First-principles data

[r2SCAN] MgMn5O8 (C2): maximum local spin moment = 4.420 μB
[PBE] Cd₂InGaO₅ (P6₃/mmc): theoretical lowest direct bandgap = 0.274 eV
[r2SCAN+D3(BJ)] MoSeS (P-3m1): theoretical energy gap = 0.66 eV [expt.: MoSeS (P3m1): optical gap = 1.78 eV (film, 1 layer, 0 K, photoluminescence of the neutral exciton)]
[SevenNet-l3i5 (machine-learned potential)] Si₃CO₈ (Cmmm) (remark: doubtful: it relaxed to a cell whose proportions differ from the given one's by over 8%): volume = 8.0 Å³/atom
[GFN1-xTB (tight binding)] Co₃Ni₂Si₁₀ (R3̄m), biaxially strained by -4.5% in the (112̄0) plane, cell otherwise fixed: strain energy = 62.31 meV per atom, mean in-plane stress σ∥ (positive = tensile) = -18.11 GPa
[r2SCAN] Ir₂Pt₂GeSi₃ (Pm), [100] axis strained uniaxially by +1%: mean density of states in a window of roughly ±0.2 eV centred on EF = 0.133 states/eV per atom, strain energy = 1.566 meV per atom, σ_uniaxial (tensile > 0) = 3.337 GPa
[PBE] β-tin Ge (I41/amd): mass density = 6.256 g/cc, average nearest-neighbor distance = 2.699 Å, unit-cell parameter a = 5.207 Å, cell length c = 2.844 Å, shortest Ge nearest-neighbor distance = 2.699 Å [expt.: Ge (α, Fd-3m): density = 5.32 g/cm³]
[PET-OMat-S (machine-learned potential)] Ag₅CuSn₂ (Pm): E_f = 0.01 eV per atom
[PBE] SnBiSbS₄ (I4̄m2) (remark: doubtful: it includes the strain energy of another functional's geometry): E_f = -0.25 eV per atom
[r2SCAN] Ta2VC3 (Immm): mean density of states in a window of roughly ±0.2 eV centred on EF = 0.422 states/eV per atom
[PBEsol] Sr₂FeVO₆ (P4/mmm), lattice parameters set to Ca₂FeVO₆ values: net magnetic moment μ = 0.26 μB/atom
[PBE] η2-AlCu (C2/m), +0.8% biaxial strain in the (100) plane: unit-cell parameter a = 12.10 Å, lattice parameter b = 4.131 Å, cell length c = 6.978 Å, mass density = 5.270 g/cc, average nearest-neighbor distance = 2.479 Å, d_min(Al–first shell) = 2.403 Å [expt.: unstrained AlCu (η, C2/m): density = 5.31 g/cm³]
[SevenNet-0 (machine-learned potential)] Ti₄Al₂CN (P3̄m1), biaxially strained by -0.5% in the (0001) plane: strain energy = 0.504 meV per atom, mean in-plane stress σ∥ (positive = tensile) = -1.201 GPa
[SevenNet-0 (machine-learned potential)] Ba₄TlCdSn₂ (R3̄m): lowest optical phonon frequency at Γ (imaginary shown as negative) = 11.81 1/cm
[PBE] orthorhombic ZnGeN₂ (Pna2₁), biaxially strained by -0.5% in the (001) plane: strain energy = 0.856 meV per atom, mean in-plane stress σ∥ (positive = tensile) = -1.897 GPa
[HSE06@PBE] Zn2SnSiO6 (R3): theoretical lowest direct bandgap = 4.046 eV
[PBEsol] ZnGeTi₂O₆ (R3), biaxially strained by -3% in the (0001) plane, cell otherwise fixed (remark: doubtful): me* = 1.67 m0
[PBE+D3] In₃P₂As (Imm2) (remark: doubtful: the gap is so narrow that the bands may be crossed or inverted): theoretical lowest direct bandgap = 0.128 eV
[PBE] SnSi₂Ge₃ (I4̄m2), biaxially strained by -3% in the (001) plane (remark: doubtful): strain energy = 17.40 meV per atom
[PBE+D3(BJ)] WMo2VSeO7 (Cm): ⟨dNN⟩ (Se site, 3-fold coordination) = 2.534 Å
[SevenNet-0 (machine-learned potential)] Mn2CoNi (P2/m), +1.2% biaxial strain in the (001) plane: volume = 10.8 Å³/atom
[r2SCAN] Al₄P₂AsSb (Pmm2), [010] axis strained uniaxially by -2%: strain energy = 3.600 meV per atom, σ_uniaxial (tensile > 0) = -2.489 GPa
[PBE] ScInGa₂O₆ (R3), ordered R3 structure with 75% unlike-atom pairs (remark: doubtful: it includes the strain energy of another functional's geometry): E − E(R3 order, 25% unlike pairs) = 13.64 meV per atom
[LDA] NaI (Fm-3m): volume = 30.7 Å³/atom [expt.: volume = 33.90 Å³/atom (diffraction)]